Calculations on a (010)-oriented PtHf2Ge2 surface (C2/m) (film thickness 8.1 Å) with SevenNet-0 (machine-learned potential) yield a surface energy per unit area of 1.43 J/m2.

Calculations on a (110)-oriented FeMn2 surface (C2/m) (film thickness 11.7 Å) with GGA-PBEsol (remark: doubtful) yield a mean distance to the closest neighbouring atom of 2.363 Å, a film thickness (nucleus to nucleus) of 11.13 Å and a minimum atomic pair distance r_min of 2.314 Å.

With GGA-PBEsol, we obtain for PdRb2H2 (I4/mmm) an arithmetic mean of the Voigt and Reuss shear moduli of 8.35 GPa, an E_VRH of 21.44 GPa, an elastic modulus C11 of 29.70 GPa, an elastic modulus C12 of 13.82 GPa, an elastic modulus C13 of 6.96 GPa and an elastic modulus C33 of 33.48 GPa.

With MACE-MPA-0 (machine-learned potential), we obtain for IrNi7GeSi7 (Pm) a compression modulus of 162 GPa.

Calculations on Nb3Mo9Al4 (P-4m2) with GGA-PBEsol yield a density of states within about 0.4 eV of the Fermi energy of 0.556 states/eV per atom.

Calculations on Ta substituting for Te in a sheet of TeSe2 (1 in 16) with SCAN+rVV10 (remark: doubtful) yield an E_vac − EF of 4.91 eV.

With LDA, we obtain for a neutral vanadium-on-Zn antisite in GaZn2V (P4/mmm) (32-atom simulation cell) a density of states within about 0.4 eV of the Fermi energy of 0.481 states/eV per atom.

With PBEsol+D3, we obtain for 4H-lead iodide a theoretical lowest direct band-gap energy E_dir of 2.174 eV. In the lab, PbI2 (P63mc) shows a band gap of 2.44 eV (nanostructure, 27 nm, band-edge photoluminescence peak wavelength).

With MACE-MPA-0 (machine-learned potential), we obtain for P substituting for N (P(N)) (next to 1 Ge, 1 Hf and 2 Si) in HfGe3Si2N8 (C2/m) (1/16 substitution) a substitution energy E_sub of 2.90 eV.

With HSE06, we obtain for Ni substituting for Au (7-fold site) in YScAu2Ge2 (P3m1) (1 in 8) (remark: doubtful: it includes the strain energy of another functional's geometry) a substitution energy E_sub of -0.30 eV.

With GGA-PBEsol, we obtain for Ga2Ag3Au8 (Cmmm) (remark: without LO-TO splitting) a highest optical phonon frequency at Γ of 206 cm-1.

Calculations on the (11-20) surface of BaPd2Au (R-3m) (9.2 Å film) with GGA-PBEsol yield a theoretical energy band gap of 0.00 eV.